In the lab, Cr3Si (Pm-3n) shows a volume of 11.81 Å³/atom (diffraction). According to DFT-r2SCAN, A15 Cr3Si has a V/N of 11.5 Å³/atom. At the r2SCAN+rVV10 level, AgCuIn2Se4 in I-4, tetragonal shows a compression modulus of 60 GPa. At the DFT-PBEsol level, Heusler Au2ZrIn in Fm-3m shows a compression modulus of 144 GPa. At the DFT-HSE06 level, GaAlAsP in R3m shows a computed band gap of 1.94 eV. At the DFT-r2SCAN level, the (021) surface of Ge4Ti5 in Pnma, orthorhombic shows a surface energy σ of 1.85 J/m2. According to DFT-HSE06, AgSSb in Pnma, orthorhombic has an E_f of -0.16 eV per atom. At the DFT-r2SCAN level, CuHf in P4/nmm, tetragonal shows a magnetization M of 0.00 μB/atom. At the r2SCAN+rVV10 level, CuRb3Se2 in R-3c, rhombohedral shows a density ρ of 3.56 g/cm3, a formation energy ΔEcp relative to the most competing phases of -4 meV per atom and a crystal binding energy relative to isolated atoms of 3.04 eV per atom. At the r2SCAN+rVV10 level, AgGd2Si3 in Fddd, orthorhombic shows a Wulff-averaged surface energy of 1.41 J/m2, a flatness of the equilibrium crystal habit of 1.06, an elongation of the Wulff shape of 1.06, a sphericity of the Wulff shape of 0.95 and a ΔEf (5 nm particle) of -0.453 eV per atom. At the DFT-HSE06 level, K2O3Zn2 in P21/c, monoclinic shows a computed direct gap Eg^dir of 3.14 eV. According to DFT-r2SCAN, C2NbTi2 in C2/m, monoclinic has a compression modulus of 209 GPa. According to DFT-HSE06, ordered Cd0.75Zn0.25Se in P-43m, cubic has a computed band gap of 1.63 eV. At the r2SCAN+rVV10 level, BaMg4Si3 in P4/mmm, tetragonal shows a magnetization M of 0.00 μB/atom. According to r2SCAN+U, GaCr8Ti7F48 in I4/mmm has a V/N of 15.2 Å³/atom. At the optB86b-vdW level, Si2Te in Pmmn, orthorhombic shows a magnetization M of 0.00 μB/atom. At the r2SCAN, of the electrons alone, at long wavelengths level, NbVO5 in Pnma shows a refractive index of 2.197 and a birefringence magnitude of 0.042. At the the study of adsorption in HSE06+D4 (starting from r2SCAN's structures) level, the (11-1) surface of Cs2Se4Si in C2/m, monoclinic shows an energy of adsorption of hydrogen from D4-corrected HSE06 of 0.80 eV. According to r2SCANh, Ag8BiRh7S16 in Cm, monoclinic has a V/N of 20.0 Å³/atom. In experiments on NNb (hexagonal epsilon, P63/mmc), the shear modulus is 201 GPa (ceramic, 300 K, ultrasonic measurements). In experiments on NNb (ε, hexagonal, P63/mmc), the Young's modulus is 480 GPa. At the DFT-r2SCAN level, hexagonal epsilon-NNb shows a G of 61 GPa and a Young's modulus (Y) of 170 GPa. At the DFT-r2SCAN level, GeMn6N2Zn in P4/mmm, tetragonal shows a magnetization M of 0.01 μB/atom. At the the study of doping limits (r2SCAN, against HSE06's band edges) level, wurtzite-kesterite Cu2S4SiZn shows an n-type pinning energy below the CBM of 1.67 eV and a VBM-referenced Fermi energy at the hole-doping limit of 0.31 eV. At the DFT-r2SCAN level, Hg3P6Pd20 in Fm-3m, cubic shows a V/N of 15.3 Å³/atom. At the r2SCAN+U level, Ba8F32Ni7Pb in P1, triclinic shows a V/N of 15.2 Å³/atom. In experiments on HfO2 (P21/c), the band gap is 6.0 eV (monoclinic, approximate). At the QSGW level, monoclinic HfO2 shows a computed band gap of 7.41 eV. At the DFT-r2SCAN level, the (201) surface of Zr2Be2In in P4/mbm shows a work function of 4.03 eV. According to DFT-r2SCAN, the (001) surface of LiNi4O5 in I4/m has a work function of 4.54 eV. At the r2SCAN+rVV10 level, C4CuN4Pt in Cmcm, orthorhombic shows a density ρ of 3.68 g/cm3, a formation energy ΔEcp relative to the most competing phases of 383 meV per atom and a crystal binding energy relative to isolated atoms of 5.70 eV per atom. When AgBiTe2 (phase not stated) is measured, the density is 8.14 g/cm³ (X-ray density). According to r2SCAN+rVV10, AgBiTe2 in R-3m has a density ρ of 8.15 g/cm3, a formation energy ΔEcp relative to the most competing phases of 15 meV per atom and a crystal binding energy relative to isolated atoms of 2.84 eV per atom. At the DFT-r2SCAN level, Ca2Rh3Zn in R-3m, rhombohedral shows a compression modulus of 115 GPa. At the DFT-r2SCAN level, the (311) surface of F2Mg in Pa-3, cubic shows a surface energy σ of 0.86 J/m2. At the r2SCAN, against HSE06's band edges level, interstitial sulfur in N11Si6Y3 in P4bm, tetragonal shows a donor ionization energy ΔED from the conduction band edge of 2.72 eV, an EA − EV of 2.59 eV and a deepest defect level measured from the nearest band edge of 1.71 eV. At the BEEF-vdW, on RPBE's structures level, the (0001) surface of Fe5Si3 in P63/mcm, hexagonal shows an O adsorption energy (BEEF-vdW) of -0.62 eV.